crystal  symmetry  measured  functional  remark  highest zone-center phonon frequency [cm-1]
AgScSnS4  Imma  -  r2SCAN  without LO-TO splitting  357
TlC3H2Se  P-1  -  r2SCAN  without LO-TO splitting  3171
Zr5Al3N  P6_3/mcm  -  r2SCAN  without LO-TO splitting  570
SrGa2P2  R-3m  -  r2SCAN  without LO-TO splitting  318
Rb2CeSc2S6  C2/m  -  r²SCAN+rVV10  without LO-TO splitting  319
PrEr3S6  P2_1/m  -  r2SCAN  without LO-TO splitting  347
RbOH·H2O  Cmc2_1  -  r2SCAN  without LO-TO splitting  3705
NaMn(SCN)3·3H2O  P-3  -  r²SCAN+rVV10  without LO-TO splitting  3699
rubidium magnesium phosphate  Pnma  -  r2SCAN  has imaginary modes; without LO-TO splitting  1168
V2O5  Cc  V2O5 (layered V2O5 (PDF 41-1426), Pmmn): highest zone-centre phonon = 996 cm⁻¹ (powder, operando Raman spectroscopy)  r2SCAN  without LO-TO splitting  1080
BaTiS4  C2/c  -  r²SCAN+rVV10  without LO-TO splitting  508
KFe2S3  Cmcm  -  r2SCAN  without LO-TO splitting  410
AgCuF3  C2/c  -  r2SCAN  without LO-TO splitting  494
MgRhF6  R-3  -  r2SCAN  without LO-TO splitting  629
divanadium carbide  P-3m1  -  r2SCAN  without LO-TO splitting  684
Li8CeO6  R-3  -  r2SCAN  without LO-TO splitting  640
Ca2Pd(PO4)2  C2/m  -  r2SCAN  without LO-TO splitting  1144
AcFeSbO6  P-31c  -  r²SCAN+U  has imaginary modes; without LO-TO splitting  691
Sm3MnGaS7  P63  -  r2SCAN  without LO-TO splitting  384
O1-cobalt dioxide  -  -  r²SCAN+U+rVV10  without LO-TO splitting  614
pyrochlore Hg2Ni2OF6  -  -  r²SCAN+U  without LO-TO splitting  511
Pr4Si3S12  R3c  -  r2SCAN  without LO-TO splitting  558
K5Li2EuF10  Pnma  -  r2SCAN  without LO-TO splitting  616
Ag2CrS2F  P-3m1  -  r2SCAN  without LO-TO splitting  340